Crystal; Space group; Theory; Remark; Atomic volume [Å³/atom]; expt.
trigonal lead metaantimonate; P-31m, trigonal; DFT-PBEsol; -; 14.7; volume 14.54 Å³/atom (diffraction)
SnSi3; P3m1; DFT (r2SCAN); -; 23.5; -
trigonal Hg3MgCd4S4Se4; P3m1, trigonal; PET-OMat-S (machine-learned potential); -; 27.9; -
In4AlAs5; I-4; PET-OMat-S (machine-learned potential); -; 28.3; -
orthorhombic Cd3F2BrCl3; Fmm2, orthorhombic; PET-MAD-S 1.6 (machine-learned potential); -; 27.9; -
La2AlLuO6; Pm; SevenNet-l3i5+D3(BJ) (machine-learned potential); -; 14.6; -
rhombohedral AlInAsSb; R3m, rhombohedral; PET-OMat-S (machine-learned potential); -; 29.8; -
cubic cesium hexaiodoplatinate; Fm-3m, cubic; DFT (LDA); -; 36.9; volume 38.59 Å³/atom (diffraction)
wurtzite aluminum arsenide; -; GFN1-xTB (tight binding); -; 21.7; AlAs (F-43m): volume 22.67 Å³/atom (diffraction)
monoclinic Ga3InAsPSb2; Cm, monoclinic; DFT-PBEsol; -; 26.2; -
cubic ordered Na0.25Li0.75Cl; Pm-3m, cubic; DFT (r2SCAN); -; 18.1; -
monoclinic zirconium(IV) chloride; P2/c, monoclinic; PBE+D3(BJ); doubtful; 27.6; volume 27.82 Å³/atom (diffraction)
LiNbO3-type nickel(II) titanate; -; DFT-PBE; not the ground state; 10.2; NiTiO3 (R-3): volume 10.11 Å³/atom (diffraction)
cubic Mg5Li3; Im-3m, cubic; DFT-PBE; -; 21.0; -
rhombohedral InAlO3; R3c, rhombohedral; PBEsol+D3(BJ); -; 10.1; -
orthorhombic CuNiCo; Imm2, orthorhombic; DFT-PBEsol; -; 10.7; -
α-quartz SiO2; P3221; Vashishta (force field); -; 12.6; volume 12.58 Å³/atom (298 K, diffraction)
orthorhombic silver nitrite; Imm2, orthorhombic; PBE+D3(BJ); -; 14.0; volume 14.10 Å³/atom (diffraction)
cotunnite-type ZrO2; Pnma; DFT-PBEsol; -; 9.9; ZrO2 (P21/c): volume 11.70 Å³/atom (diffraction)
zinc-blende boron phosphide; -; DFT (LDA); -; 11.3; volume 11.68 Å³/atom (diffraction)
orthorhombic AgCuO; Cmme, orthorhombic; DFT-PBEsol; doubtful: it relaxed to a cell whose proportions differ from the given one's by over 8%; 14.6; -
monoclinic Ga5N4As; Cm, monoclinic; DFT-PBE; -; 13.7; -
PtNiGeSi; P4mm; DFT-PBEsol; -; 13.6; -
rhombohedral Pb5S3SeTe; R3m, rhombohedral; DFT-PBEsol; -; 27.6; -